{"compound": "NiCN2", "space_group": "P-6m2", "system": "at 8 GPa", "experimental value": "NiCN2 (P63/mmc) at ambient pressure: volume 9.98 Å³/atom (293 K, diffraction)", "method": "BEEF-vdW", "volume [Å³/atom]": 9.5}
{"compound": "2H-SnS2", "system": "P = 1.5 GPa", "method": "rev-vdW-DF2", "volume [Å³/atom]": 22.0}
{"compound": "Ti3GeO8", "space_group": "C2/m", "method": "PET-MAD-S 1.6 (machine-learned potential)", "volume [Å³/atom]": 10.1}
{"compound": "MgCu2SiSeTe3", "space_group": "Cm", "system": "(001) plane strained biaxially by +1.5%", "method": "DFT-HSE06", "volume [Å³/atom]": 26.8}
{"compound": "hafnium selenide (Hf2Se)", "space_group": "P6_3/mmc", "method": "SevenNet-0 (machine-learned potential)", "volume [Å³/atom]": 21.1}
{"compound": "W3Sn intermetallic", "space_group": "Pm-3n", "method": "DFT-r2SCAN", "volume [Å³/atom]": 16.7}
{"compound": "Zr8AgAuIn2 intermetallic", "space_group": "C2/m", "method": "DFT-HSE06", "volume [Å³/atom]": 21.8}
{"compound": "hafnium selenide (HfSe)", "space_group": "P6_3/mmc", "method": "SOGGA11", "volume [Å³/atom]": 19.5}
{"compound": "D022 VNi3", "space_group": "I4/mmm", "system": "(001) plane strained biaxially by -1.5%", "experimental value": "unstrained VNi3 (I4/mmm): volume 11.14 Å³/atom (diffraction)", "method": "r²SCAN+rVV10", "volume [Å³/atom]": 10.6}
{"compound": "indium gallium phosphide (In5Ga2P7)", "space_group": "R3m", "method": "PBE0", "volume [Å³/atom]": 24.1}
{"compound": "Ir", "space_group": "I4/mmm", "experimental value": "Ir (Fm-3m): volume 14.15 Å³/atom (diffraction)", "method": "DFT-PBEsol", "volume [Å³/atom]": 14.5}
{"compound": "In7AlSb8", "space_group": "R3m", "method": "r²SCAN+rVV10", "volume [Å³/atom]": 33.9}
{"compound": "Ag2GeTe3", "space_group": "Cmc21", "method": "r²SCAN+SOC", "volume [Å³/atom]": 31.5}
{"compound": "MgPd5 intermetallic", "space_group": "Cmmm", "system": "(001) plane strained biaxially by -1.2%", "method": "rMS-RPBEl", "volume [Å³/atom]": 14.9}
{"compound": "CaAsN", "space_group": "P2_1/m", "method": "PET-OMAD-S (machine-learned potential)", "volume [Å³/atom]": 18.0}
{"compound": "silver silicide (Ag4Si)", "space_group": "Cmmm", "method": "optPBE-vdW", "volume [Å³/atom]": 18.6}